Simulation summary

Crystal  Symmetry  System  Method  Remark  Result  experimental value
AlNbO$_4$ (aluminum niobate)  C2/c, monoclinic  neutral niobium-on-aluminum antisite (Nb$_\text{Al}$), 24 atoms/cell  r2SCAN+D3(BJ)  doubtful: the result may have an error that comes from the set-up or the analysis  maximum spin magnetic moment on a single atom 0.368 μB  -
TiIrCoSi  F-43m  -  DFT (r2SCAN)  not the ground state  maximum spin magnetic moment on a single atom 1.655 μB  -
Ba6PtS5  C2/m  P substituting for S (site 3 of 3), 1 in 15  DFT (r2SCAN)  doubtful  maximum spin magnetic moment on a single atom 0.696 μB  -
BaTl$_2$S$_2$  R$\bar{3}$m, rhombohedral  zinc at the thallium position (Zn$_\text{Tl}$), 1 in every 14 substituted  r2SCAN+rVV10  doubtful: differences from other cells or methods may come from unequal k-meshes, smearings or other settings  maximum spin magnetic moment on a single atom 0.101 μB  -
TlNiGaF$_6$  P312, trigonal  -  DFT (LDA)  -  maximum spin magnetic moment on a single atom 1.657 μB  -
Sm$_2$OS$_2$(0 1 0)  P2$_1$/c, monoclinic  film 3.5 angstroms in thickness  DFT (PBEsol)  -  maximum spin magnetic moment on a single atom 5.018 μB  -
NdTe$_3$ (neodymium tritelluride)  Cmcm, orthorhombic  2D form, 1 monolayer  LDA+U+SOC  -  maximum spin magnetic moment on a single atom 2.812 μB; largest magnitude of the atomic orbital moment μ$_L$ 3.904 μB  -
Fe$_2$P$_2$O$_7$ (ferrous pyrophosphate)  C2/m, monoclinic  (0 1 0) slab, film 11.9 angstroms in thickness  DFT (r2SCAN)  -  maximum spin magnetic moment on a single atom 3.485 μB  -
NbV$_3$Se$_8$  Imm2, orthorhombic  -  HSE12s  -  maximum spin magnetic moment on a single atom 1.862 μB  -
perovskite gadolinium indate(0 0 1)  -  film 8.3 angstroms in thickness  hybrid DFT (HSE06)  -  maximum spin magnetic moment on a single atom 6.937 μB  -
KMnF$_4$ (potassium tetrafluoromanganate(III))  P2$_1$/c, monoclinic  -  DFT (LDA)  -  maximum spin magnetic moment on a single atom 3.600 μB  ordered moment 2.83 μB (for Mn, 1.5 K, neutron powder diffraction)
Pb$_3$TiO$_5$  P2$_1$, monoclinic  aluminum at the lead position (Al$_\text{Pb}$) (site 2 of 3), 1 in every 12 substituted  DSH  doubtful: the result may have an error that comes from the set-up or the analysis  maximum spin magnetic moment on a single atom 0.099 μB  -
Cu2MnZrS4  Fmm2  neutral Cu-on-Zr antisite, 32-atom cell  hybrid DFT (HSE06)  doubtful  maximum spin magnetic moment on a single atom 4.363 μB  -
Mg$_2$MnI$_6$  P$\bar{3}$1m, trigonal  2D form, 2L  SCAN+rVV10  -  maximum spin magnetic moment on a single atom 4.473 μB  -
CoC$_4$N$_2$H$_8$O$_4$  C2/m, monoclinic  2D form, 1 monolayer  rVV10  -  maximum spin magnetic moment on a single atom 2.563 μB  -
Ba2RuO2Se2  C2/m  (010) surface, 10.0 Å film  HSE12s  -  maximum spin magnetic moment on a single atom 1.458 μB  -